PBEsol predicts that Co6WTi [P-6m2, hexagonal] has a volume of 11.0 Å³/atom.

RPBE gives Ti2YLaO6 [P4/mmm, tetragonal] (with the lattice vectors of LaYAl2O6) a density of states within about 0.2 eV of the Fermi level of 0.354 states/eV per atom.

PBEsol gives O2-lithium cobalt oxide [P63mc, hexagonal] (-1.5% (0001) biaxial strain) (remark: without LO-TO splitting) a highest zone-center phonon frequency of 646 cm-1. When unstrained LiCoO2 (rhombohedral layered, R-3m) is measured, the highest zone-centre phonon is 595 cm⁻¹ (Raman spectroscopy).

PBE gives NbZrHf2S8 [P-3m1, trigonal] (-3% (0001) biaxial strain) a density of states within about 0.4 eV of the Fermi level of 0.197 states/eV per atom.